ZrHf2N2O3 (Amm2); GGA-PBEsol; atomic volume 13.9 Å³/atom
AuAlS2 (C2/c); r2SCAN+SOC; computed smallest direct gap 1.421 eV
Mo4S2Se3Te3 (P1), Cl substituting for Te (site 3 of 3), 1 in 6; r2SCAN+D3(BJ); substitution energy 0.05 eV
yttrium scandium indium nitride Y2Sc5InN8 (P4/mmm), neutral N vacancy (V_N) (next to 1 In, 4 Sc and 1 Y), 32-site supercell, all Δμ = 0 relative to the elemental phases; PET-OMat-S+D3(BJ) (machine-learned potential); formation energy E_f 3.02 eV
magnesium mercury selenide Mg3HgSe4 (Pmn2_1), Cd replacing Hg (Cd_Hg), 1 out of 4; GGA-PBEsol; substitution energy -0.79 eV
HfTiV8Si6 (C2), neutral V vacancy, 32-atom cell; HISS; electronic DOS in a window of about ±0.4 eV centered on the Fermi energy 0.462 states/eV per atom
rubidium copper vanadium sulfide RbCu2VS4 (Ama2), Cl replacing S (Cl_S) (next to 2 Cu and 1 V), 1 out of 16; HSE; computed maximum bandgap in the neighbourhood of the Fermi energy 2.015 eV; computed electronic gap between occupied and empty levels 2.015 eV; total spin magnetic moment of the cell 1 Bohr magnetons; largest atomic spin magnetic moment 0.963 Bohr magnetons [expt.: undoped RbCu2VS4 (Ama2): band gap 1.45 eV (optical measurement)]
Sn2Te5 (C2/m), (100) surface, 5.8 Å film; GGA-PBEsol; surface energy per unit area 0.14 J m⁻²
cesium potassium sodium iodide CsKNaI3 (C2/m); r²SCAN; ΔE_f -1.74 eV/atom
NbMnIrAl (F-43m), (110) surface, 4.3 Å film; r²SCAN (remark: doubtful); IP 4.51 eV
hafnium zirconium titanium nitride Hf3Zr2TiN6 (P-3m1), C replacing N (C_N) (site 2 of 3), 1 out of 24; r²SCAN; cell parameter a 3.190 Å; cell parameter along the c axis 15.62 Å; average distance from the dopant site to its 6 nearest neighbors 2.258 Å; relative variation of the volume per atom 0.343 %
Ta-W-Mo compound Ta3W3Mo (Cm), Re replacing W (Re_W) (site 1 of 3), 1 out of 12; SG4; electronic DOS in a window of about ±0.4 eV centered on the Fermi energy 0.603 states/eV per atom
SrRuRhP2 (I-4m2), Zr substituting for Sr, 1 in 5; GGA-PBEsol; electronic DOS in a window of about ±0.4 eV centered on the Fermi energy 0.440 states/eV per atom
MgZnGa4O8 (C2/m), Cd substituting for Ga (4-fold site), 1 in 8; BEEF-vdW (remark: doubtful: it includes the strain energy of another functional's geometry); substitution energy 3.56 eV
Y-Sc-Pd-In compound YSc2Pd4In (R-3m), (10-10) face, 6.7 Å thick; r2SCAN+D3(BJ); surface energy per unit area 1.67 J m⁻²
Ga2In3As3Sb2 (Imm2); GGA-PBEsol; ΔE_f -0.13 eV/atom
VSiTe (P4/nmm); rVV10; electronic DOS in a window of about ±0.2 eV centered on the Fermi energy 0.715 states/eV per atom; Hill shear modulus 30.51 GPa; Young's modulus E in the Hill approximation 77.90 GPa; elastic constant C11 178.5 GPa; elastic constant C12 50.84 GPa; elastic constant C13 23.58 GPa
hafnium nickel germanide Hf4NiGe4 (C2/m), (110) face, 3.5 Å thick; GGA-PBEsol; work function 4.54 eV
yttrium cobalt aluminum germanide Y2CoAl4Ge2 (I4/mmm), (001) face, 9.7 Å thick; vdW-DF-C09 (remark: doubtful: it includes the strain energy of another functional's geometry); surface energy per unit area 1.31 J m⁻²
Hf-Al-Pb compound Hf5AlPb2 (I4/mcm), (101) face, 9.8 Å thick; r²SCAN; mean nearest-neighbor separation 2.869 Å; slab thickness between the outermost nuclei 8.591 Å; shortest interatomic contact 2.757 Å
Fe (elemental iron) (P6/mmm), (10-10) face, 4.5 Å thick; PBEsol+SOC; electronic DOS in a window of about ±0.2 eV centered on the Fermi energy 1.189 states/eV per atom; largest atomic spin magnetic moment 2.777 Bohr magnetons; highest atom-resolved orbital moment m_L in absolute value 0.077 Bohr magnetons
Mn-Zn-Ga compound Mn2ZnGa (Fm-3m), (110) face, 4.1 Å thick; HSE (remark: doubtful: it includes the strain energy of another functional's geometry); surface energy per unit area 0.95 J m⁻²
Mo3TiSe4Te4 (P3m1); rev-vdW-DF2; computed electronic gap between occupied and empty levels 0.000 eV
strontium platinum iodide Sr2PtI (P2_1/m); r²SCAN; cell parameter a 6.353 Å; length of lattice vector b 4.533 Å; cell parameter along the c axis 9.306 Å